First-principles data

compound	space group	system	theory	remark	result	experimental value
Zr3ZnN	#63	-	DFT (r2SCAN)	-	DOS within ~0.2 eV of EF 0.649 states/eV per atom	-
tantalum disilicide	#153	neutral C at an interstitial site, Ta-rich case, periodic cell with 27 atoms	MACE-MPA-0 (machine-learned potential)	-	formation enthalpy 3.4 eV	-
Nb2VW	#123	vanadium-site Zr, substitution level 1/8	DFT (r2SCAN)	not the ground state; doubtful	DOS within ~0.4 eV of EF 1.192 states/eV per atom	-
Ag3Cu2	R-3m	-	PET-OMat-S (machine-learned potential)	-	V/N 16 Å³ per atom	-
Cs2TlSb	Imm2	(100) surface, 6.9 Å film	r2SCAN+D3(BJ)-ATM+SOC	-	VBM depth below vacuum 2.3 eV	-
Mg2Cu5Ga4	Fmmm	neutral Cu vacancy (site 3 of 3), 33-atom cell	DFT-PBEsol	-	DOS within ~0.4 eV of EF 0.287 states/eV per atom	-
BaPbHf2O6	#44	O-site N (site 1 of 3), substitution level 1/18	DFT-PBEsol	-	lattice parameter along the a axis 5.843 angstrom; b-axis lattice constant 8.342 angstrom; c-axis lattice parameter 5.901 angstrom; mean distance between the dopant and its 2 nearest neighbours 2.116 angstrom; change in average atomic volume 0.705 %	-
FeIr2Rh	I4/mmm	(100) surface, 7.6 Å film	TM	-	calculated energy gap 0.0 eV	-
TaNbSi	-	(110) slab, ~9 Å thick ({112} of the parent tetragonal lattice)	AM05	-	calculated energy gap 0.0 eV	-
Be3ZnTe4	#215	Be-site Ga, substitution level 1/12	r2SCAN+D3(BJ)	-	net μ_spin per cell 1 μB; maximum local spin moment 0.238 μB	-
PtPd2Ni5	#25	neutral Pd-on-Pt antisite, periodic cell with 32 atoms	r2SCAN+rVV10	-	maximum local spin moment 0.926 μB	-
linzhiite (iron disilicide)	-	(110) surface, slab thickness = 11.4 Å	HISS	-	work function Φ 4.9 eV	FeSi2 (Cmce): work function = 4.7 eV (film, ultraviolet photoelectron spectroscopy)
TaPt3Se8	#164	neutral Se vacancy (site 2 of 4), relative to the pure elements, supercell of 36 atoms	r2SCAN+D3(BJ)	-	formation enthalpy 2.0 eV	-
magnesium silicide	#129	(100) surface, slab thickness = 8.3 Å	sX-LDA	-	work function Φ 3.8 eV	-
HfZrCTe	#164	neutral Hf-on-Zr antisite, relative to the pure elements, supercell of 32 atoms	DFT-PBEsol	-	formation enthalpy 0.2 eV	-
NaHgPS4	#82	(100) surface, slab thickness = 12.7 Å	PET-OMat-S (machine-learned potential)	doubtful: the cells may differ in a second way, such as a distortion that only some of them made, so their differences needn't come from the stated change	specific surface energy 0.1 J/m^2	-
Zr3C2Sn	P63/mmc	-	DFT (r2SCAN)	-	DOS within ~0.4 eV of EF 0.263 states/eV per atom	-
Ge3Si2C	#156	(11-20) surface, slab thickness = 5.5 Å	hybrid DFT (HSE06)	doubtful: it includes the strain energy of another functional's geometry	specific surface energy 0.6 J/m^2	-
SrAl2Ge2O8	P-3	(10-11) surface, 11.9 Å film	r2SCAN+D3(BJ)-ATM	-	specific surface energy 1.3 J/m^2	-
cubic perovskite BaNbO3	#221	Nb-site Rh, substitution level 1/7	DFT (r2SCAN)	-	DOS within ~0.4 eV of EF 0.329 states/eV per atom	-
zinc-blende ZnS	-	Zn-site Ag, substitution level 1/27	DFT-PBEsol	doubtful	net μ_spin per cell 0.233 μB; maximum local spin moment 0.039 μB	-
RhAg8	#139	-	N12	-	DOS within ~0.2 eV of EF 0.388 states/eV per atom	-
Sn3ReSe8	Cm	-	r2SCAN+rVV10	-	DOS within ~0.4 eV of EF 0.309 states/eV per atom	-
Ag	-	(311) film, about 10 Å thick, with Al for the outermost Ag	r2SCAN-L	-	calculated energy gap 0.0 eV	-